Simulation summary

CuAu-ordered InGaSb2 in P-4m2 was studied in vdW-DF2, where its volume equals 37.1 Å³ per atom. Within HSE06@PBE, InGa$_{3}$Al$_{2}$P$_{6}$ in #146 ([1$\bar{1}$00] axis strained uniaxially by +1%) is found to have a theoretical band gap of 2.06 eV. Within DFT (PBEsol), Hf$_{3}$Zn in #25 is found to have a formation energy of 0.02 eV per atom. In$_{3}$GaSbP$_{3}$ in #160 (ε$_{biax}$ = -1.5% in the (0001) plane, all other strains zero) was studied in DFT-LDA, where its lowest optical phonon at the zone centre (negative if imaginary) equals 49.84 cm⁻¹. Within optB88-vdW, Sn$_{3}$GeO$_{4}$ in #8 (at 3 GPa) is found to have a volume of 16.9 Å³ per atom. Within DFT (PBEsol), Cu4BiAs3S4 in Pm (+1.6% biaxial strain in the (001) plane) (remark: doubtful: the average over energy may be far from the value at the Fermi level itself, and can even change the other way) is found to have a density of states within about 0.4 eV of the Fermi level of 0.132 states/eV per atom. Al$_{6}$P$_{4}$SbAs in #6 was studied in DFT (PBEsol), where its volume equals 22.2 Å³ per atom. RuNiAl$_{2}$ in #123 (under biaxial strain of -0.8% in the (001) plane) was studied in MACE-MPA-0 (machine-learned potential), where its lowest optical phonon at the zone centre (negative if imaginary) equals 154.4 cm⁻¹. MnAlF$_{5}$ in #63 ((001)-layered antiferromagnetic order) was studied in optB86b-vdW+U, where its magnetic moment equals 0.00 μB per atom. PbSn3S8 in Cmmm was studied in DFT (PBEsol), where its density of states within about 0.4 eV of the Fermi level equals 0.256 states/eV per atom. Within PBE+U, Ca4Fe6MoO16 in Fmm2 is found to have a largest spin moment on one atom of 4.210 μB. Within DFT (PBEsol), WC-type NbN ([1$\bar{1}$00] axis strained uniaxially by +1%) is found to have a volume of 10.7 Å³ per atom. In the lab, unstrained NbN (P-6m2) shows a volume of 10.44 Å³/atom (diffraction).